Simulation summary

When MnFeCo4Ga2 (R3m) (R3m order with 75% unlike pairs) is calculated with r2SCAN+rVV10, the computed band gap is 0.00 eV.

When VO (vanadium monoxide) (P6₃mc) is calculated with DFT-PBEsol, the volume is 9.9 Å³/atom. When VO (Fm-3m) is measured, the volume is 8.57 Å³/atom (diffraction).

When Cs₂F₅NaNbO (I4mm) (uniaxial strain ∥ [110]: -1%) is calculated with DFT-PBEsol, the density of states within about 0.2 eV of the Fermi level is 0.538 states/eV per atom, the energy relative to the unstrained cell is 0.637 meV/atom and the uniaxial stress, positive in tension is -0.533 GPa.

When GaMnRuZn (F-43m) (up-up-down-down antiferromagnetic order) is calculated with BEEF-vdW, the density of states within about 0.4 eV of the Fermi level is 0.738 states/eV per atom, the largest spin moment on one atom is 3.038 μB and the energy relative to the parallel start is 213.4 meV per Mn atom.

We ran DFT (r2SCAN) on RuAl2 (I4/mmm) and found that its volume is 13.7 Å³/atom.

When Ga₄InLiSe₈ (P-42m) is calculated with PET-OMAD-S (machine-learned potential), the formation energy is -0.63 eV/atom.

We ran DFT-PBEsol on F₆MgMnPb (P312) and found that its magnetic moment is 0.56 μB/atom.

We ran MACE-MPA-0 (machine-learned potential) on AgHfZr (I4mm) (remark: without LO-TO splitting) and found that its highest zone-center phonon is 172 cm-1.

When CdCl₆Ti (R-3) is calculated with DFT-PBEsol, the hole mass (harmonic mean over directions) is 1.247 m_e, the shear modulus (Hill average) is 16.43 GPa, the Young's modulus (Hill average) is 40.84 GPa, the elastic constant C11 is 44.35 GPa and the elastic constant C12 is 11.11 GPa.

We ran CAM-B3LYP on Sn2PtS3Se3 (P3m1) (at 4.5 GPa) (remark: doubtful: the step to a band edge, which was taken from another method's bands, may not hold here) and found that its computed band gap is 2.95 eV.

When NbO₄Zr (Pmmm) is calculated with HSEsol, the computed band gap is 0.00 eV.

We ran DFT-PBEsol on C₂SiTi (P6₃mc) and found that its lowest optical phonon at the zone centre (negative if imaginary) is 103.2 cm⁻¹.

When CoScTaZn (P4mm) is calculated with DFT-PBEsol, the volume is 15.5 Å³/atom.

We ran PET-OMat-S (machine-learned potential) on inverse perovskite InLa₃N (under biaxial strain of +4.5% in the (001) plane, other dimensions fixed) and found that its energy relative to the unstrained cell is 47.68 meV/atom and its mean in-plane stress, positive in tension is 5.628 GPa.

We ran DFT-PBEsol on Ge6STe5 (C2/m) and found that its density is 6.267 g/cm³, its mean distance to the nearest neighbour is 2.851 Å, its lattice constant a is 21.28 Å, its lattice constant b is 4.110 Å, its lattice constant c is 7.107 Å and its β of the conventional cell is 109.4 °.

When O₆Sn₂Ti (P-31m) is calculated with DFT-PBEsol, the shear modulus (Hill average) is 106.4 GPa, the Young's modulus (Hill average) is 271.4 GPa, the elastic constant C11 is 360.0 GPa, the elastic constant C12 is 161.9 GPa and the elastic constant C13 is 140.4 GPa.

We ran DFT (r2SCAN) on Fe₆GeMn (P-6m2) (uniaxial strain ∥ [11-20]: +2.4%) (remark: doubtful: the cells may differ in a second way, such as a distortion that only some of them made, so their differences needn't come from the stated change) and found that its density of states within about 0.2 eV of the Fermi level is 0.611 states/eV per atom.

We ran DFT-PBEsol on CrMo₂N₄Ti (Imma) (lattice parameters set to Hf₂TiCrN₄ values) and found that its density of states within about 0.4 eV of the Fermi level is 0.637 states/eV per atom, its spin polarisation near the Fermi level is 19.69 % and its largest spin moment on one atom is 2.585 μB.

When Co₂B (dicobalt boride) (I4/mcm) (uniaxial strain ∥ [110]: +0.5%) is calculated with DFT (r2SCAN), the magnetic moment is 0.90 μB/atom. Experimentally, unstrained Co2B (I4/mcm) has a saturation moment per atom of 0.507 μB (printed per 3d atom).

When Al₂CaHg₂Mg (P-3m1) is calculated with TM, the density of states within about 0.2 eV of the Fermi level is 0.347 states/eV per atom.

We ran DFT (LDA) on As₂La₂O₂TiZn (P-4m2) (uniaxial strain ∥ [100]: -1.5%) and found that its density of states within about 0.2 eV of the Fermi level is 0.539 states/eV per atom.

When NaBaAgSnS4 (I-4) is calculated with DFT-PBEsol, the static dielectric constant is 12.3.

We ran DFT-PBEsol on CrTi₅ (Cmmm) and found that its density of states within about 0.2 eV of the Fermi level is 1.294 states/eV per atom.

We ran PET-OMat-S (machine-learned potential) on Cu2HgGeS2Te2 (C2) and found that its shear modulus (Hill average) is 22.92 GPa, its Young's modulus (Hill average) is 60.23 GPa, its Poisson's ratio (Hill average) is 0.314, its longitudinal speed of sound in a polycrystal is 3.733 km/s, its transverse speed of sound in a polycrystal is 1.945 km/s and its elastic Debye temperature is 222.6 K.

We ran DFT (r2SCAN) on rock-salt ZrN (Fm-3m) and found that its transverse speed of sound in a polycrystal is 4.659 km/s and its elastic Debye temperature is 671.7 K. Experiment gives ZrN (Fm-3m) a Debye temperature of 515 K (calorimetric, heat capacity).

We ran DFT (r2SCAN) on KNaO₂Zn (C2/m) and found that its volume is 15.0 Å³/atom. Measurements on KNaO2Zn (P21/c) find a volume of 15.13 Å³/atom (diffraction).

We ran HSE06+D3 on C₈H₄N₂ (P2₁/c) (remark: doubtful) and found that its hole mass (harmonic mean over directions) is 2.201 m_e.

When PdS₆Ti₂ (P-1) is calculated with MS-B86bl, the computed smallest direct gap is 0.641 eV.

When Li₂SiTe₄Zn (P1) is calculated with DFT-PBEsol, the hole mass (harmonic mean over directions) is 0.482 m_e.

When HgNiC4N4S4 (I-4) is calculated with MS-B86bl (remark: doubtful: it includes the strain energy of another functional's geometry), the formation energy is 0.30 eV/atom.

When Ta2Se (P4/nmm) (-3% biaxial strain in the (001) plane) is calculated with HSE06+D3(BJ), the volume is 16.6 Å³/atom. Experimentally, unstrained Ta2Se (P4/nmm) has a volume of 18.67 Å³/atom (diffraction).

We ran r2SCAN+rVV10 on VOCl₂ (vanadyl dichloride) (C2/m) and found that its formation energy is -1.95 eV/atom. Experiment gives VOCl2 (Immm) a formation enthalpy of -165 kcal/mol (298 K).